Simulation summary

## NbFeC (Pmma)
PBE results
unit-cell edge length a: 10.71 angstrom
length of lattice vector b: 3.025 angstrom
c-axis lattice parameter: 6.018 angstrom

## La<sub>2</sub>ZnSnO<sub>6</sub> (R-3)
PBE results
formation energy: -2.50 eV atom⁻¹

## cubic BaFeO<sub>3</sub> (Pm-3m), without spin polarization
PBE results
V/N: 11.9 Å3/atom
experimental value: BaFeO3 (R3m): volume = 13.08 Å³/atom (293 K, diffraction)

## Na2V3SeO8 (R-3m)
r2SCAN results
maximum local spin moment: 1.710 μ_B

## BiAlPAs (Cc)
PET-OMat-S (machine-learned potential) results
VRH shear modulus G: 22.15 GPa
Young's modulus (Voigt–Reuss–Hill average): 56.79 GPa
Poisson's ratio from the Hill-averaged bulk and shear moduli: 0.282
aggregate compressional wave velocity V<sub>P</sub>: 3.639 km/s
shear sound speed (polycrystalline): 2.005 km/s
Debye characteristic temperature from elastic data: 225.2 K

## TaCr<sub>3</sub>Si<sub>4</sub> (R3), +1% [0001] uniaxial strain
revPBE results
calculated band-gap energy: 0.00 eV

## ScAg<sub>2</sub> (I4/mmm)
PBE results
DOS within ~0.2 eV of E<sub>F</sub>: 0.414 states/eV per atom
average Fermi velocity: 5.064 10⁵ m/s

## Mo (Im-3m)
SevenNet-l3i5 (machine-learned potential) results
V/N: 15.9 Å3/atom
experimental value: volume = 15.57 Å³/atom (diffraction)

## BaGeO<sub>3</sub> (barium metagermanate) (Amm2)
PBEsol results
hole effective mass m<sub>h</sub>* harmonically averaged over directions: 1.488 m0
VRH shear modulus G: 31.85 GPa
Young's modulus (Voigt–Reuss–Hill average): 83.40 GPa
Poisson's ratio from the Hill-averaged bulk and shear moduli: 0.309
aggregate compressional wave velocity V<sub>P</sub>: 4.331 km/s
shear sound speed (polycrystalline): 2.276 km/s

## LiNiAl<sub>2</sub> (Fm-3m)
MACE-MPA-0 (machine-learned potential) results
lowest optical phonon frequency at Γ (imaginary shown as negative): 205.9 cm^-1

## Al<sub>7</sub>Ga<sub>2</sub>P<sub>3</sub>As<sub>6</sub> (Cm), -1.5% [100] uniaxial strain
PBEsol results
hole effective mass m<sub>h</sub>* harmonically averaged over directions: 0.237 m0
energy relative to the unstrained structure: 1.777 meV/atom
longitudinal stress in uniaxial tension (+) or compression (−): -1.689 GPa

## Mg4TiSiO8 (F-43m)
PBEsol results
V/N: 10.0 Å3/atom

## Al<sub>3</sub>PAs<sub>2</sub> (I-4m2)
r2SCAN+rVV10 results
V/N: 21.9 Å3/atom

## AuSn (P6<sub>3</sub>/mmc), constrained to the PtSn lattice
PW91 results
lowest optical phonon frequency at Γ (imaginary shown as negative): 80.56 cm^-1

## Mn<sub>3</sub>Fe<sub>4</sub>Ni (C2/m)
PBE results
remark: doubtful
DOS within ~0.2 eV of E<sub>F</sub>: 1.180 states/eV per atom
spin polarisation near the Fermi level: 12.97 %
maximum local spin moment: 2.385 μ_B

## ZnPt2In3 (R3m)
WC results
V/N: 20.7 Å3/atom

## NbSiCSn (R3m)
rev-vdW-DF2 results
DOS within ~0.2 eV of E<sub>F</sub>: 0.583 states/eV per atom
average Fermi velocity: 4.413 10⁵ m/s

## InGaO3 (R3c)
PBEsol results
V/N: 11.1 Å3/atom
experimental value: InGaO3 (P63/mmc): volume = 11.42 Å³/atom (diffraction)

## HfZrO<sub>4</sub> (hafnium zirconate) (P2<sub>1</sub>/m), under biaxial strain of +0.8% in the (001) plane
PBEsol results
V/N: 11.1 Å3/atom

## rocksalt iron monoxide, starting from the halite prototype
PBE results
net spin moment: 2.00 μ_B/atom

## NbW<sub>2</sub>MoS<sub>8</sub> (P-6m2)
GFN1-xTB (tight binding) results
incompressibility: 58 GPa

## PdCuNiSn (Pmm2)
PBE results
DOS within ~0.2 eV of E<sub>F</sub>: 0.496 states/eV per atom

## α-trisilicon tetranitride
MACE-MPA-0 (machine-learned potential) results
V/N: 10.6 Å3/atom
experimental value: volume = 10.49 Å³/atom (diffraction)

## Li<sub>5</sub>PS<sub>4</sub>Cl<sub>2</sub> (Amm2), under biaxial strain of -0.5% in the (001) plane
r2SCAN results
V/N: 18.3 Å3/atom